When a sheet of CdI2-type PtO2 (2L) is calculated with LDA, the IP is 7.08 eV. When the (100) face of hafnium titanium nitride HfTiN in Pmn2_1 (6.2 Å thick layer) is calculated with AM05, the near-Fermi-level density of states (DOS, window half-width ≈ 0.2 eV) is 0.923 states/eV per atom. In experiments on MgCl2 (P-3m1), the volume is 22.68 Å³/atom (diffraction). We ran PBEsol on MgCl2 in Pna21 and found that its average volume per atom is 28.8 Å³/atom. We ran PW91 on the (001) face of C54 TiSi2 in Fddd (10.6 Å thick layer) and found that its near-Fermi-level density of states (DOS, window half-width ≈ 0.2 eV) is 0.569 states/eV per atom. Measurements on SnO2 (Pbcn) find a band gap of 3.74 eV (film, optical transmission). We ran r2SCAN on alpha-PbO2-type SnO2 and found that its calculated energy band gap is 2.04 eV. In the lab, Ge (Fd-3m) shows a longitudinal speed of sound of 5.41 km/s, a transverse speed of sound of 3.18 km/s (298 K, quasi-isotropic) and a Debye temperature of 374 K (pure). We ran PBE on diamond-cubic Ge (remark: doubtful) and found that its polycrystalline P-wave velocity is 4.698 km/s, its shear sound speed (polycrystalline) is 2.776 km/s and its Debye temperature from elastic constants is 318.1 K. We ran r2SCAN on TaTiSi2 in Cmmm and found that its near-Fermi-level density of states (DOS, window half-width ≈ 0.2 eV) is 0.488 states/eV per atom. In experiments on bulk SiO2 (phase not stated), the band gap is 8.6 eV (bulk). We ran PBE on the (001) face of α-cristobalite SiO2 (5.2 Å thick layer) and found that its calculated energy band gap is 3.27 eV. When the (11-20) surface of BaZrO2 in R3m (5.6 Å film) is calculated with RPBE, the electron affinity χ is 1.89 eV. When the indium gallium aluminum arsenide InGa2Al2As5 in Cm is calculated with PBE+D3(BJ), the reciprocal of the direction-averaged inverse hole effective mass is 0.101 m_0. We ran PBE on the (110) face of NbW6 intermetallic in C2/m (8.8 Å thick layer) and found that its work function φ is 4.57 eV. When the (11-20) face of TaNbCN in R3m (7.8 Å thick layer) is calculated with PBEsol, the work function φ is 3.96 eV. We ran PET-OMat-S (machine-learned potential) on Sn3GeSe4 in R3m and found that its average volume per atom is 27.4 Å³/atom. We ran PBE on the (001) face of copper antimonide Cu2Sb in P4/nmm (6.1 Å thick layer) and found that its average nearest-neighbor distance is 2.625 angstrom, its slab thickness d between the centres of the outermost atoms is 4.004 angstrom and its closest atom–atom distance is 2.516 angstrom. We ran LAK on Sc2InAl3Mg3O12 in Cm (remark: doubtful: it includes the strain energy of another functional's geometry) and found that its ΔH_f is -3.20 eV per atom. When a neutral titanium antisite on the hafnium site (Ti_Hf) in HfTiS2Se2 in P2/m (24-site supercell, all Δμ = 0 relative to the elemental phases) is calculated with LDA (remark: doubtful: it includes the strain energy of another functional's geometry), the formation energy is 0.78 eV. We ran PBE on Ge substituting for Al in In3AlNP3 in Amm2 (16.7% Ge) and found that its lattice parameter a is 3.965 angstrom, its unit cell dimension b is 7.969 angstrom, its c lattice constant is 11.26 angstrom, its mean dopant-site bond length (CN = 4) is 2.350 angstrom and its relative change in mean atomic volume is 0.300 %. We ran SevenNet-l3i5 (machine-learned potential) on a neutral W vacancy (site 1 of 4) in W4Se7Te in P3m1 (36-atom cell, from the pure elements) (remark: doubtful: it includes the strain energy of another functional's geometry) and found that its formation energy is 1.88 eV. We ran RPBE on a sheet of tungsten sulfide WS2 and found that its electron affinity χ is 3.77 eV. We ran PBE+D3(BJ) on InSbTe3 in R3m and found that its average volume per atom is 30.5 Å³/atom. We ran rigid-ion Morse (force field) on the (010) surface of Sc2TiSiO7 in Cm (4.3 Å film) and found that its surface energy per unit area is 1.59 J/m2. We ran PBEsol on As substituting for Si in MnP-type NiSi in Pnma (6.25% As) and found that its near-Fermi-level density of states (DOS, window half-width ≈ 0.4 eV) is 0.290 states/eV per atom. We ran PBE on the (10-10) face of manganese nickel oxide Mn2NiO3 in P-3m1 (8.0 Å thick layer) (remark: doubtful) and found that its work function φ is 4.16 eV. We ran PBEsol on the (110) face of CsCl-type CsBr (18.0 Å thick layer) and found that its average nearest-neighbor distance is 3.648 angstrom, its slab thickness d between the centres of the outermost atoms is 14.96 angstrom and its closest atom–atom distance is 3.623 angstrom. When the (001) surface of InBi in P4/nmm (4.9 Å film) is calculated with PBE, the work function φ is 4.33 eV. We ran PBEsol on Cu2Ga2S3Se in C2 and found that its lattice parameter a is 11.95 angstrom, its unit cell dimension b is 5.370 angstrom and its c lattice constant is 5.385 angstrom. Measurements on bulk C (Fd-3m) find a smallest direct gap of 7.3 eV (ultraviolet reflectance with Kramers-Kronig analysis). We ran HSE06@PBE on the (0001) face of hexagonal diamond (C) (H-capped slab of thickness 6.2 Å) and found that its calculated lowest direct band-gap energy E_dir is 3.369 eV. When a neutral sulfur monovacancy (V_S) (next to 2 Nb and 1 Sn) in niobium tin sulfide NbSnS4 in P2/m (24-atom simulation cell) is calculated with PBE+D3(BJ), the mean outward NN displacement Δr around the defect is 0.383 angstrom and the maximum host-atom displacement Δr_max is 0.493 angstrom. We ran PBEsol on La3Ag4Sn4 intermetallic in C2/m and found that its lattice parameter a is 8.707 angstrom, its unit cell dimension b is 15.56 angstrom and its c lattice constant is 4.702 angstrom. We ran HSE06@PBE on a (100) film of aluminum oxide Al2O3 (~12 Å thick) and found that its IP is 8.29 eV. When a germanium dopant on an aluminum site (Ge_Al) in aluminum nitride AlN in F-43m (site fraction 1/27) is calculated with r2SCAN (remark: doubtful), the net μ_spin per cell is 0.332 μB and the max. atomic spin moment m_s is 0.002 μB. When TiRuO4 in Cmmm is calculated with r2SCAN, the net magnetic moment μ is 0.33 μB per atom.